| Crystal | Space group | lab value | Method | Volume [A^3/atom] |
|---|---|---|---|---|
| MnCaF6 | R-3 | - | r²SCAN+U | 13.9 |
| L12 Ir3U | - | volume 16.28 Å³/atom (diffraction) | DFT-r2SCAN | 16.4 |